{"formula": "ordered ScCuSTe₀.₅Se₀.₅", "sg": "Cm", "xc": "r2SCAN meta-GGA", "volume per atom [Å^3/atom]": 20.8}
{"formula": "Ba2 O3 Sr1", "sg": "Immm", "case": "[010] axis strained uniaxially by -3%", "xc": "r2SCAN meta-GGA", "elastic strain energy [meV atom⁻¹]": 7.331, "uniaxial stress (tension positive) [GPa]": -4.114}
{"formula": "Hf1 I6 Ru1", "sg": "P3̄1m", "case": "-0.75% (0001) biaxial strain", "xc": "DFT-LDA", "lowest q = 0 optical phonon frequency ν_opt (minus sign if imaginary) [1/cm]": -50.95}
{"formula": "smithsonite (zinc(II) carbonate)", "sg": "R3̄c", "case": "under 4.5 GPa", "xc": "DFT (PBEsol)", "remark": "without LO-TO splitting", "highest phonon wavenumber at q = 0 (without LO–TO splitting) [1/cm]": 1423, "measured": "ZnCO3 (R-3c) at ambient pressure: highest zone-centre phonon = 1408 cm⁻¹ (powder, Raman)"}
{"formula": "As2 Bi2 Hg1 In1", "sg": "Pm", "case": "with the lattice vectors of CdHgBi₂As₂", "xc": "r2SCAN meta-GGA", "remark": "doubtful: this method may have relaxed the cell to another structure than the given one", "D(E) averaged from about 0.2 eV below to about 0.2 eV above EF [states/eV per atom]": 0.446}
{"formula": "L12 Fe₃Ge", "case": "+0.8% (001) biaxial strain", "xc": "mBEEF", "net magnetic moment μ [μ_B/atom]": 1.89, "measured": "unstrained Fe3Ge (cubic L1_2 (ε1), Pm-3m): saturation moment per atom = 1.65 μB (0 K)"}
{"formula": "H6 La1 Na1 Ru1", "sg": "F4̄3m", "xc": "PET-OMAD-S (machine-learned potential)", "volume per atom [Å^3/atom]": 10.6}
{"formula": "Ca1 Ni3 Sc2", "sg": "P4/mmm", "xc": "DFT-LDA", "volume per atom [Å^3/atom]": 15.8}
{"formula": "Cu1 Mg4 Rh1", "sg": "I422", "xc": "DFT (PBEsol)", "cell parameter a [angstrom]": 6.316, "lattice parameter c [angstrom]": 5.361, "ρ [g/cm3]": 4.094, "average nearest-neighbor distance [angstrom]": 2.685}
{"formula": "Hf1 Pt2 Se5 Te1", "sg": "P3m1", "xc": "r²SCAN+D3(BJ)", "cell parameter a [angstrom]": 3.776, "lattice parameter c [angstrom]": 17.22, "ρ [g/cm3]": 8.522, "average nearest-neighbor distance [angstrom]": 2.590, "distance from hafnium to the closest atom in its first coordination shell [angstrom]": 2.671, "longest center-to-vertex distance in the Hf coordination polyhedron [angstrom]": 2.677}
{"formula": "As1 Cu1 F1 Sr1", "sg": "P4/nmm", "case": "strained +2.25% in shear between [100] and [001]", "xc": "DFT (PBEsol)", "D(E) averaged from about 0.2 eV below to about 0.2 eV above EF [states/eV per atom]": 0.364, "elastic strain energy [meV atom⁻¹]": 1.149, "shearing stress (τ) [GPa]": 0.936}
{"formula": "ordered BaHf₀.₅Zr₀.₅N₂", "sg": "I4̄", "xc": "optB88-vdW", "calculated min. direct gap [eV]": 2.180}